First-principles data

CsGaF4 (I-4m2) was studied in LDA, where its cell length a equals 7.569 angstrom, its lattice constant c equals 3.719 angstrom, its density equals 4.343 g/cm3 and its average nearest-neighbor distance ⟨d$_{NN}$⟩ equals 1.969 angstrom.
Mo$_3$WSTe$_7$ (P3m1, No. 156) was studied in rev-vdW-DF2, where its cell length a equals 3.488 angstrom, its lattice constant c equals 27.72 angstrom, its density equals 7.943 g/cm3 and its average nearest-neighbor distance ⟨d$_{NN}$⟩ equals 2.684 angstrom.
Within PBEsol, Pb$_2$Cs$_2$Br$_5$I (Cmmm, No. 65) is found to have a cell length a of 11.77 angstrom, a b-axis length of 12.19 angstrom, a lattice constant c of 5.849 angstrom, a density of 4.775 g/cm3, an average nearest-neighbor distance ⟨d$_{NN}$⟩ of 3.133 angstrom and a smallest first-neighbour distance of iodine of 3.132 angstrom.
Within PBEsol, PbZrO$_3$ (PZO) (Amm2, No. 38) (6 GPa) is found to have a cell length a of 4.063 angstrom, a b-axis length of 5.807 angstrom, a lattice constant c of 5.884 angstrom, a density of 8.287 g/cm3, an average nearest-neighbor distance ⟨d$_{NN}$⟩ of 2.079 angstrom and a smallest first-neighbour distance of zirconium of 1.997 angstrom. In experiments on PbZrO3 (Pbam) at ambient pressure, the density is 8.3 g/cm³. In experiments on PbZrO3 (Amm2), a = 4.134, b = 5.89, c = 5.897 Å (diffraction, on the paper's own axes).
NiCo$_2$RuSi$_8$ (C2/m, No. 12) (+0.5% biaxial strain parallel to (010)) was studied in PBE, where its cell length a equals 12.92 angstrom, its b-axis length equals 3.803 angstrom, its lattice constant c equals 6.716 angstrom, its density equals 5.128 g/cm3, its average nearest-neighbor distance ⟨d$_{NN}$⟩ equals 2.329 angstrom and its smallest first-neighbour distance of ruthenium equals 2.428 angstrom.
Within r2SCAN, Ta$_2$HfC$_2$Si (P$\bar{3}$m1, No. 164) is found to have a cell length a of 3.170 angstrom, a lattice constant c of 9.300 angstrom, a density of 12.16 g/cm3, an average nearest-neighbor distance ⟨d$_{NN}$⟩ of 2.291 angstrom, a smallest first-neighbour distance of tantalum of 2.165 angstrom and a maximum first-shell bond length around tantalum of 2.165 angstrom.
Within PBE+U, Mn$_4$CoFeO$_8$ (F$\bar{4}$3m, No. 216) is found to have a cell length a of 8.585 angstrom.
Sn$_3$CuHf$_5$ (P6$_3$/mcm, No. 193) was studied in PBEsol, where its cell length a equals 8.484 angstrom, its lattice constant c equals 5.756 angstrom, its density equals 12.14 g/cm3 and its average nearest-neighbor distance ⟨d$_{NN}$⟩ equals 2.788 angstrom. Experimentally, Sn3CuHf5 (P63/mcm) has a = 8.51 Å (X-ray powder diffraction).
Within PBE, cubic BTO (3 GPa) is found to have a cell length a of 3.997 angstrom, a density of 6.065 g/cm3, an average nearest-neighbor distance ⟨d$_{NN}$⟩ of 2.164 angstrom, a smallest first-neighbour distance of barium of 2.826 angstrom, a maximum first-shell bond length around barium of 2.826 angstrom and a relative volume variation of -1.750 %. In the lab, BaTiO3 (cubic perovskite, Pm-3m) at ambient pressure shows a = 4 Å (high-temperature paraelectric phase). In the lab, BaTiO3 (cubic, Pm-3m) at ambient pressure shows a density of 6.017 g/cm³ (above 393 K).
Within PBEsol, Al$_2$CuIr (Cmme, No. 67) is found to have a cell length a of 5.066 angstrom, a b-axis length of 8.049 angstrom, a lattice constant c of 5.201 angstrom, a density of 9.700 g/cm3, an average nearest-neighbor distance ⟨d$_{NN}$⟩ of 2.540 angstrom and a smallest first-neighbour distance of iridium of 2.553 angstrom. Measurements on it find a = 5.065 Å (X-ray powder diffraction, on the paper's own axes).
Within PBEsol, W2MoO9 (Cmmm) (-1.5% biaxial strain in the (010) plane) is found to have a cell length a of 7.296 angstrom, a b-axis length of 12.86 angstrom, a lattice constant c of 3.746 angstrom, a density of 5.742 g/cm3, an average nearest-neighbor distance ⟨d$_{NN}$⟩ of 1.883 angstrom and a smallest first-neighbour distance of oxygen of 1.873 angstrom.
Ge$_2$Ti$_2$Te$_5$ (P$\bar{3}$m1, No. 164) was studied in rev-vdW-DF2, where its cell length a equals 3.813 angstrom, its lattice constant c equals 18.55 angstrom, its density equals 6.251 g/cm3, its average nearest-neighbor distance ⟨d$_{NN}$⟩ equals 2.821 angstrom, its smallest first-neighbour distance of germanium equals 2.909 angstrom and its maximum first-shell bond length around germanium equals 2.909 angstrom.